* Nb2S3Te (Pmn21): PBE+D3(BJ) average volume per atom 21 Å3/atom
* Si2CGe (P-4m2): optB88-vdW average volume per atom 15 Å3/atom
* MoSSe (P-3m1, no. 164), +1.5% uniaxial strain along [0001]: PBE+D3(BJ) average volume per atom 19 Å3/atom
* In2B2P3Sb (Amm2, no. 38): PET-OMat-S (machine-learned potential) (remark: doubtful: it relaxed to a cell whose proportions differ from the given one's by over 8%) average volume per atom 20 Å3/atom
* VWN2 (Imm2, no. 44): r2SCAN average volume per atom 9 Å3/atom
* AgSn (P3m1, no. 156): LDA average volume per atom 21 Å3/atom
* Ge6SeTe5 (Cm, no. 8), -1% biaxial strain in the (001) plane: SCAN average volume per atom 26 Å3/atom
* LuSnPBr (R3m, no. 160), +0.75% uniaxial strain along [0001]: rVV10 average volume per atom 28 Å3/atom
* Zn4S3Se (P3m1, no. 156): LDA average volume per atom 19 Å3/atom
* wurtzite SiC, +1.2% uniaxial strain along [1-100]: PBEsol+D3 average volume per atom 10 Å3/atom [measured: unstrained SiC (P63mc): volume = 10.34 Å³/atom (diffraction)]
* SnSi2Ge3 (Imm2, no. 44): PBEsol average volume per atom 24 Å3/atom
* Al4AsP3 (P-43m): PBE average volume per atom 21 Å3/atom
* Gd4CdCoS8 (F-43m, no. 216): PBE+U average volume per atom 25 Å3/atom
* Au2InGaO4 (C2/m), -2% uniaxial strain along [001]: PBEsol average volume per atom 13 Å3/atom
* Ta5VN6 (P-6, no. 174), +1% uniaxial strain along [1-100]: r2SCAN average volume per atom 11 Å3/atom
* HfWO5 (Pmn2_1, no. 31): PET-MAD-S 1.6 (machine-learned potential) average volume per atom 14 Å3/atom
* In4TeSe2S (Fmm2, no. 42), -1% biaxial strain in the (001) plane: PBE average volume per atom 30 Å3/atom
* marcasite-type RuAs2, +1.5% uniaxial strain along [010]: SevenNet-l3i5 (machine-learned potential) average volume per atom 17 Å3/atom [measured: unstrained RuAs2 (Pnnm): volume = 16.61 Å³/atom (diffraction)]
* CoCuAl (P3m1): EAM (force field) (remark: doubtful: it relaxed to a cell whose proportions differ from the given one's by over 8%) average volume per atom 13 Å3/atom
* Pb2ZrTiO6 (Pmm2, no. 25): PW91 average volume per atom 14 Å3/atom
* TiSiC2 (P6_3mc, no. 186), -1.5% uniaxial strain along [0001]: LAK average volume per atom 12 Å3/atom
* Ta3AlC2 MAX phase, +2% biaxial strain in the (0001) plane: PBEsol average volume per atom 13 Å3/atom [measured: unstrained Ta3AlC2 (P63/mmc): volume = 13.18 Å³/atom (293 K, diffraction)]
* LaPb2TaO6 (C2/m, no. 12): r2SCAN average volume per atom 16 Å3/atom
* Sr2TiCrO6 (P4/mmm, no. 123), -1.5% biaxial strain in the (001) plane: PET-OMat-S (machine-learned potential) average volume per atom 12 Å3/atom
* GaScCl6 (R3, no. 146): PBE+D3(BJ) average volume per atom 24 Å3/atom
* wurtzite BP: PBE+D3(BJ) average volume per atom 11 Å3/atom [measured: BP (F-43m): volume = 11.68 Å³/atom (diffraction)]
* Ge3Si3N8 (Pm): SevenNet-l3i5 (machine-learned potential) average volume per atom 12 Å3/atom
* double perovskite MgLa2TiO6: PBEsol average volume per atom 12 Å3/atom [measured: volume = 12.10 Å³/atom (diffraction)]
* TaNbWC3 (P3m1, no. 156), -2.25% uniaxial strain along [0001]: PET-OMAD-S (machine-learned potential) average volume per atom 11 Å3/atom
* WN (P6_3mc, no. 186): PET-OMat-S (machine-learned potential) average volume per atom 12 Å3/atom [measured: WN (P-6m2): volume = 10.23 Å³/atom (diffraction)]
* Mo2N (R-3m): r2SCAN average volume per atom 12 Å3/atom [measured: Mo2N (I41/amd): volume = 11.76 Å³/atom (diffraction)]
* RuAl2 (I4/mmm, no. 139), at 5 GPa: PBE average volume per atom 14 Å3/atom